Computed values

Compound  Space group  System  Method  Remark  Result  lab value
GaAl5As6  #25  -1.2% equibiaxial strain in (001)  DFT-LDA  -  E_strained − E_unstrained 2.382 meV/atom; mean in-plane normal stress in the tension-positive convention -1.420 GPa  -
MnSe  #164  -  TASK  not the ground state  average DOS within approximately ±0.2 eV of the Fermi level 0.513 states/eV per atom; average Fermi velocity 2.880 10⁵ m/s; spin polarization near the Fermi level 14.22 %; maximum spin magnetic moment on a single atom 4.223 Bohr magnetons  -
Ti2Ir2Co2ZnAl  #115  -  r²SCAN+rVV10  -  average volume per atom 13 Å³/atom  -
Sr2Pd2Al  #43  +1% equibiaxial strain in (001)  GGA-PBEsol  -  average volume per atom 24 Å³/atom  unstrained Sr2Pd2Al (Fdd2): volume = 24.52 Å³/atom (293 K, diffraction)
TaPt3  #221  +1% equibiaxial strain in (110)  r²SCAN  -  crystal density 20.08 g/cm³; average nearest-neighbor distance ⟨dNN⟩ 2.780 Å; shortest Ta–neighbor distance in the first coordination shell 2.780 Å; first-shell Ta bond distance (max.) 2.839 Å; out-of-plane strain ε⊥ for the (110) orientation -1.103 %  -
ScAl6GaN8  #156  -  r²SCAN  -  strong optical absorption onset E_onset at 10 μm⁻¹ 4.359 eV; 589 nm reflectivity 14.45 %; real part of the complex refractive index at 589 nm 2.227; Im(ñ) at 589 nm 0.000; real part of the complex refractive index at 193 nm 2.730; Im(ñ) at 193 nm 0.738  -
Co2PdSe4  P-1  P-1 order  SOGGA  doubtful: it includes the strain energy of another functional's geometry  relative energy vs. C2/m ordering 12.87 meV/atom  -
IrCo2Ni2Si10  #160  -  DFT-LDA  -  E_form -0.5 eV/atom  -
FeMn2S4  #12  -  GGA-PBEsol  without LO-TO splitting  highest optical phonon frequency at Γ 434 cm^-1  -
MoW3S8  #44  uniaxially strained by -1.5% along [100], zero transverse strain  rev-vdW-DF2  -  calculated minimum vertical band gap 1.475 eV  Mo0.25W0.75S2 (alloy, P63/mmc): band gap = 2.27 eV (1 layer, 300 K, scanning tunnelling spectroscopy)
Sc5Co4Sn  #123  -  r²SCAN  doubtful: it relaxed to a cell whose proportions differ from the given one's by over 8%  average DOS within approximately ±0.2 eV of the Fermi level 0.321 states/eV per atom; spin polarization near the Fermi level 28.53 %; G_VRH 56.76 GPa; polycrystalline Young's modulus (Hill) 141.4 GPa; c11 169.7 GPa; c12 44.58 GPa  -
GeSbTe3  #160  +4.5% equibiaxial strain in (0001)  DFT-LDA  -  calculated bandgap energy 0.0 eV  -
willemite-type Zn2GeO4  -  uniaxial [0001] strain of -3%  B3LYP  -  average volume per atom 14 Å³/atom  unstrained Zn2GeO4 (R-3): volume = 13.41 Å³/atom (diffraction)
HfNb3Co8Al4  #221  -  r²SCAN  -  average volume per atom 13 Å³/atom  -
orthorhombic Cu2ZnGeS4  -  -  HSE  -  calculated bandgap energy 1.8 eV  band gap = 2.0 eV (orthorhombic)
CsBe4As3  #123  uniaxial [001] strain of +1.5%  PBEsol+D3  -  directional harmonic mean hole mass ⟨1/mh*⟩⁻¹ 0.241 m_0; E_strained − E_unstrained 0.873 meV/atom; σ_uniaxial (tensile > 0) 1.040 GPa  -
MoTiTe4  #187  -  PET-OMAD-S (machine-learned potential)  doubtful: it includes the strain energy of another functional's geometry  E_form -0.4 eV/atom  -
Sr2Ga2Se5  #46  using the Sr2In2Se5 cell parameters  mBEEF  -  calculated bandgap energy 0.3 eV  -
LaCo2  Fd-3m  spins ferromagnetic  r²SCAN  -  average DOS within approximately ±0.2 eV of the Fermi level 0.960 states/eV per atom; maximum spin magnetic moment on a single atom 1.188 Bohr magnetons  -
Pd2PtC2  #5  -4.5% equibiaxial strain in (010)  r²SCAN  -  average DOS within approximately ±0.2 eV of the Fermi level 0.379 states/eV per atom; E_strained − E_unstrained 31.85 meV/atom; mean in-plane normal stress in the tension-positive convention -9.793 GPa  -
Ag2Si3  #164  -  r²SCAN  -  E_form 0.5 eV/atom  -
HfV2C2  Immm  -  GGA-PBEsol  -  E_form -0.7 eV/atom  -
rutile SnO2  -  -1.5% equibiaxial strain in (100)  DFT-LDA  -  electron effective mass 0.21 m_0  unstrained SnO2 (P42/mnm): electron mass = 0.3 m_e (density-of-states)
LaYCN2O2  P3m1  -  GGA-PBEsol  -  calculated bandgap energy 3.8 eV  -